Simulation summary

Mg2LiCuV2O8 in Amm2 was studied in DD-r2SCANH, where its calculated band-gap energy equals 3.38 eV.

Within HISS, Ca2Cu2NAs in P-6m2 is found to have a calculated band-gap energy of 0.00 eV.

Mg5S4Se in I4/mmm was studied in LDA, where its calculated band-gap energy equals 2.42 eV.

Within HSE06, Ga4Al2N4SbP in Cm (+3% (100) biaxial strain) is found to have a calculated band-gap energy of 0.00 eV.

ordered AlP0.75As0.25 in P-4m2 ([100] axis strained uniaxially by -0.8%) was studied in HSE06, where its calculated band-gap energy equals 2.01 eV.

Within AM05, InAlBAs3 in Cm is found to have a calculated band-gap energy of 0.37 eV.

MgCdHgS3 in Cm was studied in HSE06, where its calculated band-gap energy equals 2.13 eV.

Within HSE06, ScBi2S4Br in C2/m is found to have a calculated band-gap energy of 2.58 eV.

ordered In0.5Al0.5P0.25Sb0.5As0.25 in C2 was studied in HSE06, where its calculated band-gap energy equals 1.52 eV.

Within LDA, alpha-magnesium antimonide is found to have a calculated band-gap energy of 0.00 eV. In the lab, it shows a band gap of 0.82 eV (0 K).

Within HSE06, ordered CuIn0.5Ga0.5SeS in Fmm2 (uniaxial strain ∥ [010]: -2.25%, transverse dimensions constant) is found to have a calculated band-gap energy of 1.20 eV. In experiments on CuIn0.5Ga0.5SeS (alloy, I-42d), the band gap is 1.56 eV (nanostructure, 295 K, optical absorption).

MoN in P63/mmc (+1.2% biaxial strain in the (11-20) plane) was studied in MS-PBEl, where its calculated band-gap energy equals 0.00 eV. Experiment gives unstrained MoN (hexagonal, ordered, P63mc) a band gap of 0 eV (a metal, no gap).

tin carbide in P4_2/mnm was studied in rev-vdW-DF2, where its calculated band-gap energy equals 0.85 eV.

CaCu2SiSe4 in I-42m was studied in HSE06, where its calculated band-gap energy equals 2.30 eV.

MgZn4S4Se in R3m (+3% biaxial strain in the (0001) plane, other dimensions held) was studied in LC-ωPBE, where its calculated band-gap energy equals 7.39 eV.

ScClI2 in Cm was studied in rVV10, where its calculated band-gap energy equals 2.20 eV.